Computed values

trigonal Sc3Zr4Tc16Zn [P3m1] by DFT-r2SCAN -> enthalpy of formation -0.3 eV/atom
stannite Cu2ZnSiTe4 [I-42m], temperature: 300 by r²SCAN+rVV10 -> lattice thermal conductivity along the c axis at 300 K (BTE, r2SCAN) 8.04 W/mK
trigonal VMo2(11-20) surface [P-3m1] by DFT-r2SCAN -> surface formation energy 3.0 J/m2
tetragonal Bi4Ta6Nb12O13 [P4mm] by DFT-r2SCAN -> V/N 16 Å^3/atom
MgBeSi2N4 [Pmn21] by DFT-r2SCAN -> high-frequency dielectric constant ε∞ (r2SCAN) 4.19
orthorhombic Si2ON2 [Imm2] by DFT-r2SCAN -> elastic shear modulus 95 GPa, Young's modulus E 227 GPa; vs experiment: Si2ON2 (Cmc21): shear modulus = 90.6 GPa (polycrystal, 100% dense, ultrasonic pulse-echo overlap and resonance), Young's modulus = 220 GPa (ceramic, hot-pressed)
triclinic Mg5ZrTa2N8 [P1] by DFT-r2SCAN -> net spin moment 0.0 μ_B/atom
monoclinic Gd2Fe3Ni7(001) surface [C2/m] by DFT-r2SCAN -> surface formation energy 1.9 J/m2
rhombohedral Cu6HfTaTe7I [R3m], temperature: 300, bands: hse06, carriers: electrons, doping: 19 by perturbation theory (r²SCAN) -> ε∞ used in AMSET 7.8
monoclinic TlSb3S5 [P21/c] by r²SCAN+rVV10 -> bulk modulus 24 GPa
Tl2TeCl6 [Fm-3m] by r²SCAN+rVV10 -> net spin moment 0.0 μ_B/atom
red HgI2(113) surface by r²SCAN+rVV10 -> surface formation energy 0.2 J/m2
hexagonal Ca4(O2)F6 [P63/mmc] by r²SCAN+rVV10 -> calculated band gap Eg 4.6 eV
ZnGaSnAs3 [Cm] by r²SCAN+rVV10 -> V/N 24 Å^3/atom
beta-RuP4(111) surface by DFT-r2SCAN -> surface formation energy 1.2 J/m2
monoclinic Li2MgTa2Nb2O8 [P2/m] by DFT-r2SCAN -> bulk modulus 177 GPa
orthorhombic InAsSe [Pnma] by r²SCAN's bands fitted to HSE06's (with spin-orbit coupling) -> band gap used in the calculation (HSE06 with spin-orbit coupling) 1.17 eV
monoclinic SiSe [C2/m] by r²SCANh -> calculated band gap Eg 0.4 eV
orthorhombic V4NiB4 [Immm] by DFT-r2SCAN -> elastic shear modulus 202 GPa, Young's modulus E 487 GPa
Pt2Cu [P63/mmc] by DFT-r2SCAN -> elastic shear modulus 79 GPa, Young's modulus E 212 GPa
orthorhombic HfTa8MoGa2 [Cccm] by r²SCAN, intrinsic part, bands filled at 300 K -> spin Hall conductivity (r2SCAN) -524 ħ/e S/cm, r²SCAN intrinsic SHC for a spin current polarized along its flow direction 275 ħ/e S/cm
MgSi4C4 [R-3m] by DFT-HSE06 -> p-type Fermi surface complexity factor calculated with the HSE06 hybrid functional 7.7, hole mass mh along the lowest-mass direction with the HSE06 hybrid functional 0.19 mₑ, mh* in the heaviest direction (HSE06) 3.25 mₑ, minimum vertical separation between the two highest valence bands near the VBM (HSE06) 0.92 eV, assured Nv*K* for holes (HSE06) 7.7, assured hole DOS mass mdh calculated with the HSE06 hybrid functional 1.95 mₑ
tetragonal TaMoO4 [I41md] by r²SCAN+U -> calculated minimum direct energy gap 2.29 eV
NbW2 [I4/mmm], (103) surface by DFT-r2SCAN -> surface formation energy 3.1 J/m2
CdGaAsS [Pca21] by AMSET (on r²SCAN's bands) -> photodiode electron mobility μn 992.3 cm²/(V s), mobility μp of holes in the photodiode material 81.7 cm²/(V s)
rhombohedral BeGaBO4(10-11) surface [R-3] by DFT-r2SCAN -> valence band maximum below the vacuum level 7.1 eV
triclinic BaGe2Te5 [P1] by G₀W₀@r²SCAN (with r²SCAN's spin-orbit coupling added) -> calculated lowest direct G₀W₀ quasiparticle gap including SOC 1.33 eV, calculated energy difference between the lowest direct and fundamental quasiparticle gaps (G₀W₀ including spin–orbit coupling) 0.39 eV
Ga16W2O24Se3S [Cm] by HSE06+D3 -> net spin moment 0.0 μ_B/atom
ScTiW2C4 [P-3m1] by DFT-r2SCAN -> mass per unit volume 9.98 g cm⁻³, cohesive energy Ec 7.42 eV/atom, total density of states (TDOS) at EF 0.48 per eV per atom
tetragonal ordered Hf0.5Zr0.5Al3 [P4/mmm], spin-orbit: if heavy by the bands' velocities (r²SCAN, with PBEsol's spin-orbit correction) -> bare plasma frequency from the r2SCAN functional, after any correction for spin-orbit effects 4.74 eV
rhombohedral Bi2Nb3Te5(11-20) surface [R3m] by r²SCAN+rVV10 -> workfunction 4.4 eV
tetragonal HfTi4Ta4W [P4/m] by DFT-r2SCAN -> enthalpy of formation 0.1 eV/atom